At the DFT-PBE level, F6 Rb2 Ru1 [P-3m1] shows a max. atomic moment of 1.16 Bohr magnetons, a μ<sub>0M</sub> of 0.15 T, an abs((N_↑ − N_↓)/(N_↑ + N_↓)) at E<sub>F</sub> of 100 % and a ferromagnetic stabilization energy relative to the lowest competing magnetic order of 1 meV per magnetic atom.
According to HSEsol, BaPb<sub>2</sub>WO<sub>6</sub> [R-3] has a magnetic moment of 0.00 μ_B/atom.
According to HSEsol, Tl<sub>4</sub>CdF<sub>6</sub> [R-3] has a formation energy from the elements of -1.85 eV atom⁻¹.
According to r2SCAN+rVV10, ordered AlOBr<sub>0.5</sub>Cl<sub>0.5</sub> [Pmm2] has a modulus of rigidity (G) of 37 GPa and a Young's modulus E of 91 GPa.
At the r2SCAN+rVV10 level, TlCrS<sub>2</sub> [R-3m] (remark: the magnetic order is undecided) shows a max. atomic moment of 2.82 Bohr magnetons, a μ<sub>0M</sub> of 0.43 T, an abs((N_↑ − N_↓)/(N_↑ + N_↓)) at E<sub>F</sub> of 84 % and a ferromagnetic stabilization energy relative to the lowest competing magnetic order of 2 meV per magnetic atom. As measured, TlCrS2 (phase not stated) has a saturation moment per atom of 0.497 μB (powder, 3 K).
According to DFT-r2SCAN, Co2N [Fd-3m] has a magnetic moment of 0.00 μ_B/atom.
According to r2SCAN+rVV10, Mg1 Si1 Te3 [C2/m] has a V/N of 32.0 A^3/atom.
At the r2SCAN+rVV10 level, KMg2AlTe4 [I-42m] shows a formation energy from the elements of -0.91 eV atom⁻¹.
According to DFT-HSE06, α-ZrNI [Pmmn] has a computed E<sub>g</sub> (direct) of 2.19 eV and a computed fundamental gap including spin–orbit effects of 2.03 eV.
According to DFT-HSE06, LiBaSb [Pnma] has a computed E<sub>g</sub> (direct) of 1.05 eV.
At the DFT-HSE06 level, KLaGeSe<sub>4</sub> [P2<sub>1</sub>] shows a computed band gap of 2.62 eV.
At the DFT-r2SCAN level, LiTiIrO4 [Imma] shows a magnetic moment of 0.00 μ_B/atom.
At the DFT-PBE level, Sr(HF<sub>2</sub>)F [P4/nmm] shows a computed E<sub>g</sub> (direct) of 7.11 eV.
At the DFT-r2SCAN level, YAgAl [P-62m] shows a formation energy from the elements of -0.45 eV atom⁻¹.
At the PET-MAD corrected by r2SCAN+D4, by classical dynamics at 300 K level, La(OH)<sub>3</sub>·H<sub>2</sub>O [Pm] (temperature: 800) shows a coefficient of linear thermal expansion (CLTE) at 300 K from MD simulations using a DFT-corrected machine-learning potential of 14.4 ppm/°C.
According to DFT-r2SCAN, K2CaAs2O7 [C2/c] has a magnetic moment of 0.00 μ_B/atom.
According to DFT-r2SCAN, LaOs<sub>2</sub>B<sub>2</sub> [Fddd] has a modulus of rigidity (G) of 66 GPa and a Young's modulus E of 179 GPa.
According to DFT-r2SCAN, Li<sub>5</sub>YS<sub>4</sub> [P2<sub>1</sub>/m] has a V/N of 18.2 A^3/atom.
At the DFT-r2SCAN level, KNaMnI<sub>4</sub> [I-4] shows a magnetic moment of 0.71 μ_B/atom.
At the DFT-HSE06 level, Bi2O3 [Cm] shows a computed band gap of 2.12 eV. When Bi2O3 (α, monoclinic, P21/c) is measured, the band gap is 2.85 eV.
According to DFT-r2SCAN, LiMnP [P4<sub>2</sub>22] has a theoretical density of 3.20 g/cc, an energy relative to the most stable decomposition products of 30 meV/atom and a cohesive energy of 3.47 eV atom⁻¹. In the lab, LiMnP (LiMnP type, P4/nmm) shows a density of 3.05 g/cm³ (measured density).
According to r2SCAN (on a learned potential's structures, which DFT didn't relax again where its forces were small, with any size correction from that potential's own relaxations), NaUOsO6 [P21] (ion: Na, by: vacancy, directions: 1) has an E<sub>m</sub>(V_Na) of 1.89 eV.
At the r2SCAN+U+rVV10 level, RaVHO2 [Cmcm] shows a theoretical density of 7.21 g/cc and an energy relative to the most stable decomposition products of -40 meV/atom.
According to DFT-r2SCAN, ZrZnAl2 [P4/mmm] has a magnetic moment of 0.00 μ_B/atom.
At the DFT-r2SCAN level, KLiMgSn [F-43m] shows a formation energy from the elements of -0.21 eV atom⁻¹.
At the DFT-r2SCAN level, RaBaMn4P4 [P4/mmm] shows a V/N of 21.8 A^3/atom.
According to r2SCAN+rVV10, MnF<sub>2</sub>·2H<sub>2</sub>O [C2/m] has a formation energy from the elements of -1.68 eV atom⁻¹.
According to HSEsol, TlCu<sub>2</sub>Se<sub>2</sub> [I4/mmm] has a formation energy from the elements of -0.30 eV atom⁻¹. Measurements on TlCu2Se2 (I4/mmm) find a formation enthalpy of -118.6 kJ/mol, or -0.2459 eV/atom (298 K, EMF of cells with a Cu+ solid electrolyte).
According to DFT-r2SCAN, L21 TmAg2In has a theoretical density of 10.18 g/cc, an energy relative to the most stable decomposition products of -28 meV/atom and a density of states at the Fermi energy of 0.33 per eV per atom.
According to DFT-r2SCAN, 2H-LiTaSe<sub>2</sub> has a modulus of rigidity (G) of 52.8 GPa and a Young's modulus E of 128 GPa.
According to r2SCAN+U, Ca2Fe2O5 [P4/mmm] has a theoretical density of 4.16 g/cc and an energy relative to the most stable decomposition products of 90 meV/atom. In experiments on Ca2Fe2O5 (Pnma), the density is 3.98 g/cm³.
At the AFQMC on cohesion (against r2SCAN) level, wurtzite-derived BeSiN<sub>2</sub> shows an auxiliary-field quantum Monte Carlo correction to the cohesive energy of 0.01 eV atom⁻¹.